Calculations on VW4Si3 (I4/mcm) with r2SCAN meta-GGA yield a cell volume per atom of 13.9 Å3/atom.
Calculations on EuSn2Zn2 (P4/nmm, No. 129) with DFT (PBEsol) yield a cell volume per atom of 22.8 Å3/atom.
Calculations on GaMgNiRu (F-43m, No. 216) with DFT (PBEsol) yield a cell volume per atom of 13.1 Å3/atom.
With r2SCAN meta-GGA, we obtain for Pb4Se4TeZn (I4mm, No. 107) a cell volume per atom of 29.3 Å3/atom.
With DFT (PBEsol), we obtain for PdPt3V2 (Cmmm, No. 65) a cell volume per atom of 14.1 Å3/atom.
Calculations on trigonal Cl6InNa3 with DFT (PBEsol) yield a cell volume per atom of 25.5 Å3/atom.
Calculations on Sc3InTi2Zn2N2 (Fmmm) with BEEF-vdW yield a cell volume per atom of 16.5 Å3/atom.
With r2SCAN+rVV10, we obtain for N4NbTi4 (I4/m, No. 87) a cell volume per atom of 10.6 Å3/atom.
Calculations on Cu2GeNiS4 (Fmm2, No. 42) with DFT (PBEsol) yield a cell volume per atom of 17.2 Å3/atom.
With MACE-MPA-0 (machine-learned potential), we obtain for LaTaN2O (Pmc21) a cell volume per atom of 13.6 Å3/atom.
Calculations on bismuth selenide (Cm, No. 8) with optB86b-vdW yield a cell volume per atom of 29.2 Å3/atom. Experimentally, Bi2Se3 (R-3m) has a volume of 28.38 Å³/atom (diffraction).
With DFT (PBEsol), we obtain for Ca2Zn2PS2Cl (Imm2) a cell volume per atom of 20.8 Å3/atom.
Calculations on Br4Cs2I2Ta (I4/mmm, No. 139) with HSE06 hybrid DFT yield a cell volume per atom of 40.1 Å3/atom.
Calculations on NaMoF6 (Fm-3m) with r2SCAN meta-GGA yield a cell volume per atom of 17.9 Å3/atom. Experiment gives it a volume of 17.19 Å³/atom (diffraction).
With PET-OMat-S (machine-learned potential), we obtain for TiCo2Si (Fm-3m) a cell volume per atom of 11.9 Å3/atom.
Calculations on NiPtRuTi (Pmmm, No. 47) with r2SCAN meta-GGA yield a cell volume per atom of 13.5 Å3/atom.
With DFT (PBEsol), we obtain for BaNi3 (P6_3/mmc, No. 194) a cell volume per atom of 18.7 Å3/atom.
With HSE06 hybrid DFT, we obtain for CoIr3Ti2 (Pmn2_1, No. 31) (remark: doubtful: it relaxed to a cell whose proportions differ from the given one's by over 8%) a cell volume per atom of 13.8 Å3/atom.
With r2SCAN meta-GGA, we obtain for Fr2SnI4 (I4/mmm) a cell volume per atom of 54.3 Å3/atom.
With DFT (PBEsol), we obtain for Ge4Ni2TaZr (P4mm, No. 99) a cell volume per atom of 15.1 Å3/atom.
Calculations on AuLa2Ni2 (Cmmm, No. 65) with r2SCAN meta-GGA yield a cell volume per atom of 21.4 Å3/atom.
With r2SCAN meta-GGA, we obtain for PdPtTa6 (Pm-3, No. 200) a cell volume per atom of 17.3 Å3/atom.
Calculations on N2Zr3 (R-3c, No. 167) with r2SCAN meta-GGA yield a cell volume per atom of 14.5 Å3/atom.
With MACE-MPA-0 (machine-learned potential), we obtain for AsHgSbSr2 (Cmc2_1, No. 36) a cell volume per atom of 31.4 Å3/atom.